DFT results

HSE predicts that S (space group P3121) has a computed lowest direct bandgap of 3.329 eV.
GGA-PBE gives WO3 (space group P1) (-0.75% biaxial strain in the (001) plane) a computed lowest direct bandgap of 2.725 eV. When unstrained WO3 (P21/c) is measured, the smallest direct gap is 3.5 eV (direct optical gap, photoelectrochemical).
rev-vdW-DF2 predicts that BN (space group P-6m2, hexagonal) has a computed lowest direct bandgap of 4.409 eV. Experimentally, BN (hexagonal layered, P63/mmc) has a smallest direct gap of 6.36 eV (film, 300 K, photocurrent excitation spectroscopy).
HSE predicts that ordered Si₀.₅Ge₂.₅P₄ (space group Pm, monoclinic) has a computed lowest direct bandgap of 0.498 eV.
HSE06@PBE predicts that beta-TeO₃ (under biaxial strain of -1.5% in the (0001) plane) has a computed lowest direct bandgap of 2.734 eV.
GGA-PBEsol gives open-framework Si (Si24) (uniaxial strain ε = -3.6% along [010]) a computed lowest direct bandgap of 0.324 eV. In experiments on unstrained Si (Cmcm), the smallest direct gap is 1.39 eV (powder, optical absorption edge).
B3LYP gives GeSiO4 (space group P21) (+0.75% biaxial strain in the (001) plane) a computed lowest direct bandgap of 6.067 eV.
HSE06@PBE gives NaS (space group P-62m, hexagonal) (under 6 GPa pressure) a computed lowest direct bandgap of 2.913 eV.
HSE predicts that wurtzite InP has a computed lowest direct bandgap of 1.318 eV. When InP (P63mc) is measured, the band gap is 1.42 eV (nanostructure, 300 K, photoluminescence).
GGA-PBE gives ordered TlCl₀.₅Br₀.₅ (space group P4/mmm, tetragonal) a computed lowest direct bandgap of 1.941 eV.
DFT-LDA predicts that CdSn₂ZnO₄ (space group Imm2, orthorhombic) (under 1.5 GPa pressure) has a computed lowest direct bandgap of 0.950 eV.
PBEsol+D3(BJ) gives wurtzite CdS (space group P6₃mc, hexagonal) a computed lowest direct bandgap of 1.365 eV. Measurements on it find a band gap of 2.4 eV (bulk).